compound  symmetry  theory  ΔH_f [eV atom⁻¹]  expt.
Fe1 Sc1  P2_1/m, No. 11  r2SCAN meta-GGA  -0.1  -
Al1 C2 Na1 O6  R-3, No. 148  r2SCAN meta-GGA  -2.1  -
marcasite-type FeSe2  Pnnm  r2SCAN meta-GGA  -0.3  formation enthalpy = -108.7 kJ/mol (powder, 298.15 K, assessed thermochemical data)
O4 Se1 Sn2  P2, No. 3  r²SCAN+rVV10  -1.6  -